{"formula": "HgCuAl2O4", "sg": "P-6m2", "xc": "SevenNet-l3i5 (machine-learned potential)", "remark": "without LO-TO splitting", "highest Γ-point phonon frequency [1/cm]": 730}
{"formula": "Al2PAs", "sg": "P-4m2", "xc": "SevenNet-l3i5 (machine-learned potential)", "atomic volume [Å^3/atom]": 22}
{"formula": "PdPtSe2", "sg": "R3m", "xc": "DFT-LDA", "density of states within about 0.2 eV of the Fermi energy [states/eV per atom]": 0.529, "Fermi velocity averaged over the Fermi surface [10⁵ m/s]": 6.736}
{"formula": "LuAlO3", "sg": "R-3", "xc": "WC", "remark": "doubtful", "harmonic average of the effective mass of holes over crystal directions [m_0]": 1.753}
{"formula": "ZrSnSe4", "sg": "I-4", "xc": "HSE06@PBE", "calculated direct gap E_g,dir [eV]": 1.973}
{"formula": "Pt3SSe2Te3", "case": "sheet", "xc": "rSCAN", "remark": "doubtful", "density of states within about 0.2 eV of the Fermi energy [states/eV per atom]": 0.216}
{"formula": "YMn4Ni5In2", "sg": "P4/mbm", "xc": "DFT (PBE)", "magnetic moment per atom [Bohr magnetons per atom]": 1.2}
{"formula": "CdMnS2", "sg": "P-3m1", "xc": "DFT (PBEsol)", "remark": "not the ground state", "atomic volume [Å^3/atom]": 18}
{"formula": "Sr6GaN5", "sg": "P63/mcm", "xc": "MACE-MPA-0 (machine-learned potential)", "atomic volume [Å^3/atom]": 21, "experiment": "volume 20.85 Å³/atom (173 K, diffraction)"}
{"formula": "HfGe3O8", "sg": "P-42m", "xc": "SevenNet-l3i5 (machine-learned potential)", "enthalpy of formation [eV atom⁻¹]": -1.9}
{"formula": "LaAgO3", "sg": "Pm-3m", "case": "external pressure of 10 GPa", "xc": "r2SCAN meta-GGA", "density of states within about 0.2 eV of the Fermi energy [states/eV per atom]": 0.159}
{"formula": "anatase HfO2", "sg": "I41/amd", "case": "external pressure of 9 GPa", "xc": "HSE06@PBE", "calculated electronic band gap [eV]": 6.3, "experiment": "HfO2 (monoclinic, P21/c) at ambient pressure: band gap 5.7 eV"}